DFT results

Ga4 S1 Se3, 2D form, +1% biaxial strain in its plane; HSEsol; computed smallest direct gap: 2.927 eV
Mg3 O1 Sn1 (space group Pm3̄m, #221); SevenNet-l3i5 (machine-learned potential); shear modulus (Hill average): 30.60 GPa; Young's modulus (Hill average): 82.21 GPa; elastic constant C11: 125.0 GPa; elastic constant C12: 68.68 GPa; elastic constant C44: 32.34 GPa
Ge1 O4 Zr1 (space group Pc, #7); r2SCAN meta-GGA; computed band gap: 4.19 eV
BaCl2 (space group P-62m); GW (G0W0 from PBE); computed band gap: 6.76 eV
As1 K1 (space group P2₁2₁2₁, #19), at 3 GPa; DFT (PBEsol); lattice constant a: 6.213 Å; lattice constant b: 6.292 Å; lattice constant c: 11.07 Å; density: 3.501 g/cm³; mean distance to the nearest neighbour: 2.788 Å; mean distance from the K site to its first shell of neighbours: 3.267 Å; vs lab value: As1 K1 (P212121): a = 6.425, b = 6.681, c = 11.602 Å (293 K, diffraction, on the paper's own axes)
Cr1 Se1 Te1 (space group P3m1, #156), +1.5% shear strain between [0001] and [11-20]; rev-vdW-DF2; mean distance to the nearest neighbour: 2.543 Å; shortest distance from Te to its first shell of neighbours: 2.715 Å; longest distance from Te to its first shell of neighbours: 2.721 Å
La1 Lu2 O6 Y1 (space group Pm, #6), +1% uniaxial strain along [100]; DFT (PBEsol); mean electron effective mass: 0.58 m_e
In1 N5 Sc3 Y1 (space group R3m, #160); r2SCAN meta-GGA; static dielectric constant: 48.2
wurtzite CuCl; GW (G0W0 from PBEsol); computed smallest direct gap: 1.469 eV; vs lab value: CuCl (F-43m): band gap = 3.4 eV (direct)
Ba1 Ca1 Hf2 O6 (space group Pm, #6); DFT (PBEsol); density: 7.475 g/cm³; mean distance to the nearest neighbour: 2.149 Å; lattice constant a: 4.144 Å; lattice constant b: 5.814 Å; lattice constant c: 5.813 Å; β of the conventional cell: 90.60 °
Cs3Bi (space group Fm-3m), on the lattice of Cs3Sb; HSE06 hybrid DFT; computed band gap: 0.90 eV; vs lab value: unstrained Cs3Bi (β, Fm-3m): band gap = 0.55 eV
Al3 Cu1 (space group P4/mmm, #123); r2SCAN meta-GGA (remark: without LO-TO splitting); highest zone-center phonon frequency: 299 cm-1
scheelite HfGeO₄, -1% uniaxial strain along [100]; DFT (PBE) (remark: doubtful); hole mass (harmonic mean over directions): 1.369 m_e
Ge1 Mn1 O2 (space group P4mm, #99); rev-vdW-DF2; formation energy: -1.17 eV/atom
InAlAsSb (space group P3m1), -0.5% uniaxial strain along [11-20]; DFT (PBEsol) (remark: without LO-TO splitting); highest zone-center phonon frequency: 296 cm-1
FeB-type HfSi (space group Pnma), +4.5% shear strain between [001] and [010]; DFT (PBE); density of states within about 0.2 eV of the Fermi level: 0.221 states/eV per atom